{"compound": "MoSSe", "system": "two-dimensional structure", "method": "HSE06", "remark": "doubtful", "conduction band minimum below the vacuum level [eV]": 4.20}
{"compound": "Fe2Co", "space_group": "Fmmm", "method": "PBEsol", "remark": "doubtful", "average DOS within approximately ±0.2 eV of the Fermi level [states/eV per atom]": 0.677}
{"compound": "LaZn", "space_group": "Pm-3m", "method": "PBEsol", "atomic volume [Å³/atom]": 25.1, "expt.": "volume = 26.37 Å³/atom (diffraction)"}
{"compound": "SrNb2O6", "space_group": "P4/mmm", "system": "(001)-plane biaxial strain: +0.75%", "method": "HSE06@PBE", "theoretical band gap [eV]": 3.43, "expt.": "unstrained SrNb2O6 (P21/c): band gap = 4.18 eV (powder, UV-vis diffuse reflectance absorption edge)"}
{"compound": "Ta8Nb2C5", "space_group": "C2/m", "system": "+1.5% uniaxial strain along [100]", "method": "PBEsol", "average DOS within approximately ±0.4 eV of the Fermi level [states/eV per atom]": 0.329, "E_strain [meV/atom]": 4.050, "longitudinal stress in uniaxial tension (+) or compression (−) [GPa]": 6.130}
{"compound": "stannite-type Cu2HgGeS4", "system": "(001)-plane biaxial strain: +1.5%", "method": "PBEsol", "E_strain [meV/atom]": 2.184, "average in-plane stress (σ_xx + σ_yy)/2 (tensile > 0) [GPa]": 1.202}
{"compound": "GaAl5N6", "space_group": "P3m1", "method": "HSE06@PBE", "theoretical band gap [eV]": 4.17}
{"compound": "wurtzite GaP", "system": "uniaxial ε_[11-20] = +2.4%, ε_⊥ = 0", "method": "PBEsol", "hole effective mass (harmonic mean over directions) [m_e]": 0.245, "E_strain [meV/atom]": 5.277, "longitudinal stress in uniaxial tension (+) or compression (−) [GPa]": 3.637, "expt.": "unstrained GaP (sphalerite, F-43m): hole mass = 0.67 m_e"}
{"compound": "LaFe3Sn2", "space_group": "P6/mmm", "method": "PET-OMat-S (machine-learned potential)", "B_0 [GPa]": 76}
{"compound": "Cu3Al", "space_group": "Pmmn", "method": "PBEsol", "average DOS within approximately ±0.2 eV of the Fermi level [states/eV per atom]": 0.317}
{"compound": "Tl2Ba2CuO6", "space_group": "I4/mmm", "system": "+3% uniaxial strain along [110]", "method": "PBE", "atomic volume [Å³/atom]": 16.7, "expt.": "unstrained Tl2Ba2CuO6 (Cmce): volume = 15.87 Å³/atom (diffraction)"}
{"compound": "NiSBr", "space_group": "Pmmn", "method": "LDA", "average DOS within approximately ±0.2 eV of the Fermi level [states/eV per atom]": 0.595}
{"compound": "WS2", "space_group": "P63/mmc", "system": "-1% biaxial strain in the (0001) plane", "method": "vdW-DF-cx", "E_strain [meV/atom]": 3.405, "average in-plane stress (σ_xx + σ_yy)/2 (tensile > 0) [GPa]": -3.181}
{"compound": "ordered Mg0.5Zn0.5O", "space_group": "R3m", "system": "at 8 GPa", "method": "PBEsol", "unit-cell edge length a [Å]": 3.175, "unit cell dimension c [Å]": 30.94, "density [g cm⁻³]": 4.488, "average distance from each atom to its closest neighbor [Å]": 1.937, "d_min(O–first shell) [Å]": 1.930, "d_max from O to its first coordination shell [Å]": 1.947}
{"compound": "Pb2GeSSe2", "space_group": "Immm", "method": "PBEsol", "atomic volume [Å³/atom]": 25.4}
{"compound": "Ga2LuAlO6", "space_group": "R3", "system": "uniaxial ε_[0001] = +2%, ε_⊥ = 0", "method": "PBE", "electron effective mass [m_e]": 0.30}
{"compound": "FeTi2S2Se2", "space_group": "C2/m", "method": "RPBE", "theoretical band gap [eV]": 0.00}
{"compound": "Co6Cu", "space_group": "R-3m", "system": "(0001)-plane biaxial strain: +1%", "method": "PBEsol", "strain perpendicular to the (0001) plane [%]": -0.553}
{"compound": "ordered Mg0.5Zn0.5Cl2", "space_group": "P-4m2", "method": "PET-MAD-S 1.6+D3(BJ) (machine-learned potential)", "ΔH_f [eV per atom]": -1.76}
{"compound": "K2PdCl4", "space_group": "P4/mmm", "system": "(001)-plane biaxial strain: +0.75%", "method": "rev-vdW-DF2", "E_strain [meV/atom]": 0.348, "average in-plane stress (σ_xx + σ_yy)/2 (tensile > 0) [GPa]": 0.256}
{"compound": "Fe2PtPd9", "space_group": "P4/mmm", "method": "MACE-MPA-0 (machine-learned potential)", "modulus of rigidity (Hill average) [GPa]": 71.04, "polycrystalline Young's modulus (Hill) [GPa]": 187.7, "C11 [GPa]": 229.0, "C12 [GPa]": 148.9, "C13 [GPa]": 145.1, "C33 [GPa]": 234.0}
{"compound": "CsRbZrF6", "space_group": "P-3m1", "system": "-1.5% uniaxial strain along [1-100]", "method": "MACE-MPA-0 (machine-learned potential)", "atomic volume [Å³/atom]": 20.4}
{"compound": "NaLaZr2O6", "space_group": "Cmmm", "method": "PBE", "modulus of rigidity (Hill average) [GPa]": 86.82, "polycrystalline Young's modulus (Hill) [GPa]": 217.1, "Poisson's ratio (Hill)": 0.250, "longitudinal sound speed in the polycrystalline material [km/s]": 7.027, "v_t (polycrystal) [km/s]": 4.056, "Debye temperature (elastic) [K]": 558.2}
{"compound": "Ba2Fe4P3As", "space_group": "Amm2", "method": "PBE", "net spin moment [μ_B/atom]": 0.00}
{"compound": "AgCuAu2Sn2", "space_group": "Immm", "system": "uniaxial strain ε = +0.75% along [001]", "method": "PET-OMat-S (machine-learned potential)", "atomic volume [Å³/atom]": 19.9}
{"compound": "ordered InTe0.125S0.125Se0.75", "space_group": "Cm", "system": "(100)-plane biaxial strain: +1.6%", "method": "r2SCAN+D3(BJ)", "hole effective mass (harmonic mean over directions) [m_e]": 0.185}
{"compound": "galena (PbS)", "space_group": "Fm-3m", "system": "+2.25% biaxial strain in the (001) plane", "method": "LDA", "lowest q = 0 optical phonon frequency ν_opt (minus sign if imaginary) [cm^-1]": 17.55}
{"compound": "stannite Cu2ZnSnS4", "system": "(100)-plane biaxial strain: +2.4%", "method": "PBE", "remark": "doubtful", "average in-plane stress (σ_xx + σ_yy)/2 (tensile > 0) [GPa]": 1.767}
{"compound": "B2 CdAg", "method": "PBE+D3", "remark": "without LO-TO splitting", "top zone-centre optical mode [cm^-1]": 117}
{"compound": "Zn3S2Se", "space_group": "P3m1", "method": "PBE+D3(BJ)", "theoretical lowest direct band-gap energy E_dir [eV]": 1.618}
{"compound": "Ti2Ag", "space_group": "I4/mmm", "system": "using the Zr2Ag cell parameters", "method": "PBEsol", "remark": "doubtful", "average DOS within approximately ±0.2 eV of the Fermi level [states/eV per atom]": 0.634}
{"compound": "ordered Mg0.5Cd0.5Cl2", "system": "two-dimensional structure, +2% in-plane uniaxial strain perpendicular to the shortest lattice vector", "method": "PBEsol", "E_strain [meV/atom]": 1.118, "uniaxial stress (tension positive) [N/m]": 0.622}